Calculated properties

Calculations on Si5 Sn1 in #10 with r2SCAN yield a mean atomic volume of 22.5 Å^3/atom.

With r2SCAN, we obtain for C3 Mn1 V1 Y2 in #8 a mean atomic volume of 14.0 Å^3/atom.

With r2SCAN, we obtain for N2 W1 Zn1 in #194 a mean atomic volume of 9.8 Å^3/atom.

Calculations on Zr2FeZn in Fm-3m with PBEsol yield a mean atomic volume of 16.7 Å^3/atom.

Calculations on BaSrGe in Pnma with r2SCAN yield a mean atomic volume of 36.5 Å^3/atom.

With r2SCAN, we obtain for Nb2 O5 Ru1 in #2 a mean atomic volume of 12.4 Å^3/atom.

Calculations on Mn2 O5 W1 in #2 with r²SCAN+U yield a mean atomic volume of 11.6 Å^3/atom.

As measured, LiBr (Fm-3m) has a volume of 20.81 Å³/atom (diffraction). Calculations on zinc-blende LiBr with r2SCAN yield a mean atomic volume of 25.0 Å^3/atom.

Calculations on Bi1 I1 Li2 O5 in #2 with r2SCAN yield a mean atomic volume of 13.5 Å^3/atom.

As measured, Li2 Mn1 O2 (P-3m1) has a volume of 9.38 Å³/atom (diffraction). With HSE06, we obtain for Li2 Mn1 O2 in #122 a mean atomic volume of 10.8 Å^3/atom.

With r2SCAN, we obtain for Ge1 In1 N3 Zn1 in #33 a mean atomic volume of 12.6 Å^3/atom.

With HSE06, we obtain for Na2 O7 Se2 in #15 a mean atomic volume of 16.2 Å^3/atom.

With r2SCAN, we obtain for Al1 Ge5 in #2 a mean atomic volume of 22.7 Å^3/atom.

Calculations on Mo1 O3 Sn1 in #14 with r²SCAN+rVV10 yield a mean atomic volume of 16.2 Å^3/atom.

Calculations on La2 Rh1 Se6 Zn1 in #2 with r²SCAN+rVV10 yield a mean atomic volume of 22.8 Å^3/atom.

Calculations on Ba2 O5 Sr3 in #71 with r2SCAN yield a mean atomic volume of 18.8 Å^3/atom.